cubic Kr (Fm-3m, #225), at p = 2 GPa
functional: LDA+SOC
electron effective mass: 0.40 m_e
experimental value: Kr (solid, Fm-3m) at ambient pressure: electron mass = 0.5 m_e (from Wannier series of methyl iodide impurity, impurity absorption spectra)

tetragonal W₃Pd₂ (I4/mmm, #139), (110)-plane biaxial strain: +3%
functional: r²SCAN
strain normal to the (110) plane: -5.039 %

monoclinic Li₃MgPt₄Zn₄ (Cm, #8)
functional: PET-OMat-S (machine-learned potential)
remark: without LO-TO splitting
highest zone-center phonon: 410 cm-1

tetragonal Fe₂NiZnC (P4/mmm, #123), constrained to the Fe₂NiZnN lattice
functional: r²SCAN
magnetic moment: 0.97 μB/atom

rhombohedral Pb₃CdSnTe₅ (R3m, #160), R3m configuration, 29% heteroatomic pairs
functional: PET-MAD-S 1.6 (machine-learned potential)
volume: 33.1 Å³/atom

C15 NbCo₂, uniaxially strained by -1.2% along [111]
functional: r2SCAN-L
calculated band gap: 0.00 eV
experimental value: unstrained NbCo2 (MgCu2 type, Fd-3m): band gap = 0 eV (a metal, no gap)

rhombohedral Ni₂AgAl₄ (R3m, #160)
functional: MACE-MPA-0 (machine-learned potential)
shear modulus (Hill average): 35.20 GPa
Young's modulus (Hill average): 94.83 GPa
elastic constant C11: 133.5 GPa
elastic constant C12: 84.35 GPa
elastic constant C13: 72.27 GPa
elastic constant C33: 220.6 GPa

orthorhombic Pd₂Pt₆Si (Immm, #71), uniaxially strained by -0.5% along [010]
functional: r²SCAN
volume: 14.9 Å³/atom

trigonal ordered Hf₀.₅Zr₀.₅SnSe₄ (P3m1, #156)
functional: r2SCAN+rVV10
calculated band gap: 0.69 eV

cubic TiNbZn₄ (F-43m, #216), (001)-plane biaxial strain: -4.5%
functional: r²SCAN
volume: 13.9 Å³/atom

cubic KMnCl₃, at p = 2 GPa
functional: HSE06
volume: 24.3 Å³/atom

monoclinic Co₁₀FeCu (Cm, #8)
functional: r²SCAN
magnetic moment: 1.69 μB/atom

rhombohedral CIN (R3m, #160), at p = 1 GPa
functional: HSE06+D3
lattice constant a: 6.635 Å
lattice constant c: 5.814 Å
density: 3.437 g/cm³
mean distance to the nearest neighbour: 1.438 Å
shortest distance from I to its first shell of neighbours: 2.000 Å
longest distance from I to its first shell of neighbours: 2.000 Å
experimental value: CIN (hexagonal, R3m) at ambient pressure: a = 6.87, c = 6.02 Å

tetragonal AgHg₂GaTe₄ (I-42m, #121), (001)-plane biaxial strain: -1.5%
functional: PBEsol+D3(BJ)
energy relative to the unstrained cell: 2.433 meV/atom
mean in-plane stress, positive in tension: -0.724 GPa

rhombohedral Mg₂ScSbO₆ (R3, #146)
functional: r²SCAN
electron effective mass: 0.51 m_e

trigonal AlB₂P₂Sb (P3m1, #156)
functional: MS2
hole mass (harmonic mean over directions): 0.314 m_e

C11H12FAtN4O3 (P1)
functional: LDA
hole mass (harmonic mean over directions): 2.082 m_e

BaCaMnO4 (I4mm), +1.5% uniaxial strain along [001]
functional: r2SCAN+rVV10
remark: doubtful
electron effective mass: 0.41 m_e

orthorhombic HoSCl (Pmmn, #59), at p = 8 GPa
functional: LDA
magnetic moment: 1.33 μB/atom

KBe4As3 (P4/mmm)
functional: PBEsol
density: 3.647 g/cm³
mean distance to the nearest neighbour: 2.411 Å
lattice constant a: 3.742 Å
lattice constant c: 9.751 Å
mean distance from the K site to its 20 nearest neighbours: 3.672 Å

hexagonal V₃CoN₂ (P6₃/mmc, #194), constrained to the V₃ZnN₂ lattice
functional: PBEsol
density of states within about 0.4 eV of the Fermi level: 0.914 states/eV per atom
spin polarisation near the Fermi level: -9.83 %
largest spin moment on one atom: 1.314 μB

tetragonal Fe₆Cu₃PdNi₂ (P4/mmm, #123)
functional: PBEsol
remark: doubtful
lattice constant c: 21.57 Å

monoclinic C₈H₈N₂O₂ (C2/c, #15), at p = 4.5 GPa
functional: r2SCAN+D3(BJ)
longest distance from C to its first shell of neighbours: 1.443 Å
change in volume: -15.88 %

orthorhombic ScNi₂Ga (Cmcm, #63)
functional: r²SCAN
density of states within about 0.2 eV of the Fermi level: 0.539 states/eV per atom

monoclinic TaSi₂ (C2/m, #12), uniaxially strained by -2% along [001]
functional: PET-OMAD-S (machine-learned potential)
energy relative to the unstrained cell: 4.304 meV/atom
uniaxial stress, positive in tension: -4.208 GPa

monoclinic NiBiF₅ (C2/c, #15), all spins aligned parallel
functional: PBEsol
magnetic moment: 0.29 μB/atom

tetragonal Ti₃AuIn₂ (P4/mmm, #123)
functional: PBEsol
elastic constant C33: 171.1 GPa
elastic constant C44: 92.56 GPa
Poisson's ratio (Hill average): 0.287
longitudinal speed of sound in a polycrystal: 4.761 km/s
transverse speed of sound in a polycrystal: 2.604 km/s
elastic Debye temperature: 331.5 K

tetragonal Co₅PtCu (I4mm, #107)
functional: TM
density of states within about 0.2 eV of the Fermi level: 0.880 states/eV per atom
spin polarisation near the Fermi level: -64.85 %
largest spin moment on one atom: 1.782 μB

trigonal ordered Hf₀.₈Ti₀.₂SSe (P3m1, #156), (0001)-plane biaxial strain: +2%
functional: rVV10
calculated smallest direct gap: 0.149 eV

rhombohedral Zn₃Al₂S₅Se (R3, #146), under biaxial strain of +3% in the (0001) plane, other dimensions fixed
functional: PET-OMat-S (machine-learned potential)
energy relative to the unstrained cell: 13.07 meV/atom
mean in-plane stress, positive in tension: 2.945 GPa

Cu2CdGeS2Te2 (Fmm2), -0.75% uniaxial strain along [001]
functional: SOGGA
energy relative to the unstrained cell: 0.178 meV/atom
uniaxial stress, positive in tension: -0.322 GPa

tetragonal Ga₂Se₂Te (I4₁md, #109), (001)-plane biaxial strain: +0.75%
functional: PBEsol
volume: 28.5 Å³/atom
experimental value: unstrained Ga2Se2Te (I41md): volume = 28.26 Å³/atom (diffraction)